DFT results

At the HSE level, Zn4CdMgSe6 [P3m1, trigonal] (-2.25% [1-100] uniaxial strain, lateral dimensions fixed) shows a theoretical minimum vertical band gap of 1.972 eV, a directionally averaged hole effective mass (harmonic mean) of 0.466 m₀, a strain energy of 4.097 meV/atom and a stress along the uniaxial loading direction (positive for tension) of -2.098 GPa. Measurements on Bi2MgO6 (P42/mnm) find a band gap of 1.8 eV (powder, optical band gap). According to HSE, trirutile-type Bi2MgO6 has a theoretical minimum vertical band gap of 1.042 eV and an optical transition energy (median) of 7.134 eV. At the HSE06+D3 level, C2H6IBi [Pbca] shows a theoretical minimum vertical band gap of 3.584 eV. At the LC-ωPBE level, calcium ferrite-type CaAl2O4 [Pnma] shows a theoretical minimum vertical band gap of 12.63 eV. At the M05-2X level, MgZrO3 [Amm2] shows a theoretical minimum vertical band gap of 6.714 eV and an optical transition energy (median) of 12.43 eV. According to r2SCAN+rVV10, AlSbSe [Cm, monoclinic] has a theoretical minimum vertical band gap of 1.812 eV. According to r²SCAN, HgCd5S4Se2 [P3m1, trigonal] has a theoretical minimum vertical band gap of 0.753 eV. According to DD-r2SCANH, ordered Mg0.5Cd0.5Se [Amm2, orthorhombic] (-0.5% equibiaxial strain in (100)) has a theoretical minimum vertical band gap of 2.920 eV and an optical transition energy (median) of 7.172 eV. According to HSE, NaClF [I4/mmm, tetragonal] (+1.6% (110) biaxial strain, out-of-plane dimension fixed) has a theoretical minimum vertical band gap of 3.827 eV, a strain energy of 0.784 meV/atom and an average in-plane normal stress (+ tensile, − compressive) of 0.765 GPa. At the DFT-LDA level, HfAg2SO6 [Fm-3m, cubic] (pressure: 10 GPa) shows a theoretical minimum vertical band gap of 2.606 eV. At the HSE level, SnHgCuAgTe4 [I-4, tetragonal] (uniaxial strain ε = +3% along [100]) shows a theoretical minimum vertical band gap of 0.178 eV. According to PBEsol0, C5H5Br5 [P2_1/c, monoclinic] (pressure: 4 GPa) has a theoretical minimum vertical band gap of 5.374 eV.